{"formula": "rhombohedral Sc2TiRe3", "sg": "R-3m, rhombohedral", "xc": "r²SCAN", "elastic shear modulus [GPa]": 59, "Young's modulus E [GPa]": 159}
{"formula": "tetragonal Ni3Pt4Ga(001)", "sg": "I4/mmm, tetragonal", "xc": "DFT-LDA", "E_surf [J/m²]": 2.34}
{"formula": "monoclinic Mo2NiP(110)", "sg": "C2/m, monoclinic", "xc": "RPBE", "remark": "on (110), next to Mo and Ni", "RPBE energy barrier for dissociative chemisorption of N2(g) [eV]": 1.33, "dissociation barrier of adsorbed N2 (RPBE) [eV]": 1.78, "DFT-RPBE transition state energy for dissociative chemisorption of N2 [eV]": 1.33, "RPBE energy of N2 fragments coadsorbed on neighboring sites [eV]": -0.77}
{"formula": "calcium magnesium orthosilicate olivine", "case": "I_O defect", "xc": "the study of a defect in HSE06 (with r2SCAN's lattice and size correction)", "EC − ED (HSE06) [eV]": 1.41, "HSE06 defect acceptor level above the VBM [eV]": 5.25, "distance of the deepest charge transition level from the closer band edge, calculated with HSE06 [eV]": 1.41}
{"formula": "tetragonal MgCdSi2Sb4", "sg": "I-4, tetragonal", "xc": "r²SCAN", "elastic shear modulus [GPa]": 24, "Young's modulus E [GPa]": 63}
{"formula": "Bi4MnFe3O12", "sg": "P1", "xc": "r2SCAN+rVV10", "compression modulus [GPa]": 117}
{"formula": "Pt5Si2", "sg": "C2/c", "xc": "r²SCAN", "volume [Å³/atom]": 15.1}
{"formula": "monoclinic Sr4LaO(BO3)3", "sg": "Cm, monoclinic", "xc": "r²SCAN", "net magnetization [μB/atom]": 0.00}
{"formula": "A15 trivanadium silicide(211)", "xc": "r²SCAN", "vacuum work function [eV]": 3.99, "measured": "V3Si (A15 (beta-tungsten structure), Pm-3n): work function = 4.4 eV ((001) face, previous measurement quoted)"}
{"formula": "triclinic LaBN2", "sg": "P-1, triclinic", "xc": "HSE", "volume [Å³/atom]": 12.6, "measured": "volume = 12.64 Å³/atom (diffraction)"}
{"formula": "orthorhombic Ti3B3N", "sg": "Cmcm, orthorhombic", "xc": "r²SCAN", "enthalpy of formation [eV/atom]": -1.30}
{"formula": "tetragonal NaNi47Cu16", "sg": "I4/mmm, tetragonal", "xc": "r²SCAN", "volume [Å³/atom]": 10.8}
{"formula": "Hf10Ga3Sb3", "sg": "Fmm2", "xc": "r²SCAN", "enthalpy of formation [eV/atom]": -0.58}
{"formula": "corundum-type Mg4Ta2O9", "sg": "P-3c1, trigonal", "xc": "a fit to the RPA's screening (on r2SCAN's bands)", "reciprocal screening length [Å⁻¹]": 1.42}
{"formula": "EuGe2-type strontium digermanide(01-11)", "xc": "RPBE", "H adsorption energy (RPBE) [eV]": -0.11}
{"formula": "rhombohedral Mg3In(10-14)", "sg": "R-3m, rhombohedral", "xc": "r2SCAN+rVV10", "E_surf [J/m²]": 0.80}
{"formula": "trigonal AgIn11(PF6)12", "sg": "P-3m1, trigonal", "xc": "r²SCAN", "enthalpy of formation [eV/atom]": -2.61}
{"formula": "Co15B16Sb", "sg": "Cm", "xc": "r²SCAN", "enthalpy of formation [eV/atom]": -0.08}
{"formula": "double perovskite Sr2CaReO6", "xc": "r²SCAN", "enthalpy of formation [eV/atom]": -2.76}
{"formula": "monoclinic Ag2HgSiSe3S", "sg": "Cm, monoclinic", "xc": "HSE", "enthalpy of formation [eV/atom]": -0.38}
{"formula": "YSc7B16", "sg": "P6/mmm", "xc": "r²SCAN", "calculated density [g/cc]": 3.86, "E_hull (compound itself excluded from the hull) [meV per atom]": 16, "atomization energy per atom [eV/atom]": 6.31, "Fermi-level density of states [per eV per atom]": 0.29}
{"formula": "Ta3Co5", "sg": "Cmcm", "xc": "r²SCAN", "elastic shear modulus [GPa]": 80, "Young's modulus E [GPa]": 212}
{"formula": "cubic ordered Mg0.25Cd0.75Te", "sg": "P-43m, cubic", "case": "Na_i defect", "xc": "a hydrogen-like model (on r2SCAN+rVV10's band mass)", "remark": "a hydrogen-like estimate", "position of the defect's donor level below E_CBM [eV]": 0.02, "ionization energy of the deepest defect level, measured from the nearer band edge [eV]": 0.02}
{"formula": "trigonal TlSn2Te3", "sg": "P-3m1, trigonal", "xc": "r²SCAN", "enthalpy of formation [eV/atom]": -0.29}
{"formula": "rocksalt indium monotelluride(111)", "xc": "r2SCAN+rVV10", "vacuum work function [eV]": 4.12}
{"formula": "tetragonal In2TeS4", "sg": "I4/m, tetragonal", "xc": "DD-RSH-CAM with spin-orbit coupling", "calculated electronic band gap [eV]": 2.60}
{"formula": "Ag2AuBr6", "sg": "P-1", "xc": "r2SCAN+rVV10", "elastic shear modulus [GPa]": 4, "Young's modulus E [GPa]": 10}
{"formula": "tetragonal ordered Ga0.5Al0.5P", "sg": "P-4m2, tetragonal", "xc": "the study of doping limits (r2SCAN, against HSE06's band edges)", "CBM energy minus n-type Fermi-level pinning energy [eV]": -0.50, "EF − EV at the p-type doping limit [eV]": -0.27, "minimum of the electron and hole doping limits [eV]": -0.50}
{"formula": "LaSn2", "sg": "Cmmm", "xc": "r²SCAN", "calculated density [g/cc]": 7.01, "E_hull (compound itself excluded from the hull) [meV per atom]": 11, "atomization energy per atom [eV/atom]": 4.17, "Fermi-level density of states [per eV per atom]": 0.44}
{"formula": "monoclinic K2Sn2S3(010)", "sg": "P2_1/c, monoclinic", "xc": "r2SCAN+rVV10", "ionization energy [eV]": 2.93}
{"formula": "Ca2ZnGe2", "sg": "C2/m", "xc": "r²SCAN", "enthalpy of formation [eV/atom]": -0.64}
{"formula": "hexagonal Y6MnBi2", "sg": "P-62m, hexagonal", "xc": "r²SCAN", "elastic shear modulus [GPa]": 34, "Young's modulus E [GPa]": 85}